DFT results

| Formula | Space group | Case | Method | Remark | Result | observed |
|---|---|---|---|---|---|---|
| gamma′-Ni3Al | Pm-3m | (311) surface, 4.2 Å film | HSEsol | - | near-Fermi-level density of states (DOS, window half-width ≈ 0.2 eV) 0.339 states/eV per atom; spin polarization P close to the Fermi level -21.95 %; largest on-site spin moment 0.923 μB | - |
| Ni3GeSi | P-6m2 | (11-20) surface, 9.5 Å film | HSE06 | - | near-Fermi-level density of states (DOS, window half-width ≈ 0.2 eV) 0.393 states/eV per atom | - |
| 3R-gallium(II) selenide | - | Be_{Ga} defect (site 1 of 2), 1 out of 14 | LDA | - | calculated widest gap in the density of states around E_F 0.566 eV; calculated HOMO-LUMO gap 0.000 eV | undoped GaSe (R3m): band gap 2.1 eV (Photoluminescence) |
| Ta2MoMnRu2 | I4mm | - | r2SCAN+rVV10 | doubtful: it includes the strain energy of another functional's geometry | E_f -0.1 eV per atom | - |